According to VASP (PBEsol with hybrid band edges), CuBr (dopant: Li, doping density: 10^19.25/cm³, growth: 250 °C at anion share 0.6) has a log₁₀ of the valence-band hole concentration in cm⁻³ of 15.33, an acceptor level above the valence band maximum of 0.238 eV, a log₁₀(compensating charge density/cm⁻³) of 19.56 and a thermodynamic supersaturation of -0.286 eV. According to DFT (r2SCAN), ThSF2 in P2_1/m has an average volume per atom of 18.0 Å^3/atom. According to DFT (r2SCAN), a (110)-oriented surface of Y2RuPd in Fm-3m has an E_vac − EF of 3.56 eV. At the PBEsol interface line-up with HSE06 oxide band edges level, TiN electrode on a HfO2/SiO2 bilayer (2.8 nm/0.7 nm) with the oxygen plane missing 3 of its atoms, the contact plane missing 4 and the second plane containing 4 carbon shows a metal gate EWF of 4.84 eV. At the DFT (r2SCAN) level, Cs2HfF6 in P-3m1 shows an average volume per atom of 19.5 Å^3/atom. When Cs2HfF6 (P-3m1) is measured, the volume is 19.65 Å³/atom (diffraction). According to r²SCAN+rVV10, BeGa2I4 in P2_1/c has a ρ_calc of 4.59 g/cm³ and an atomization energy per atom of 2.68 eV atom⁻¹. According to r²SCAN+rVV10, YHfRh2 in Cmcm has a ρ_calc of 10.42 g/cm³, a formation energy with respect to competing phases of -11 meV/atom, an atomization energy per atom of 6.58 eV atom⁻¹ and a N(EF) of 0.56 per eV per atom. At the DD-r²SCANH with spin-orbit coupling level, Li2BaSrSb2 in Pmn2_1 shows a computed band gap of 1.23 eV. At the r²SCAN+rVV10 level, alpha-quartz-type GaAsO4 in P3_121 shows a conduction-band density of states effective mass of 0.42 mₑ, a m*e along the lightest axis of 0.39 mₑ, an effective electron mass mn* in the direction of largest mass of 0.44 mₑ, a CB to CB+1 separation ΔE at the CBM k-point of 1.94 eV, a hole density-of-states effective mass of 26.44 mₑ and an effective hole mass mh* along the direction of smallest mass of 9.98 mₑ. At the hybrid DFT (HSE06) level, threefold vacancy beside Y in HfO2 at Δμ(O) = −2 eV shows a thermodynamic trap depth for the first electron of 1.96 eV, an ionic relaxation energy for the first excess electron of 1.17 eV and a binding energy E_bind of 0.747 eV. At the DFT (r2SCAN) level, YPtSn in P-62m shows a ΔHf of -1.18 eV atom⁻¹. At the r²SCAN+rVV10 level, GdHCl in R-3m shows a ρ_calc of 5.63 g/cm³, a formation energy with respect to competing phases of -55 meV/atom, an atomization energy per atom of 4.30 eV atom⁻¹ and a N(EF) of 0.13 per eV per atom.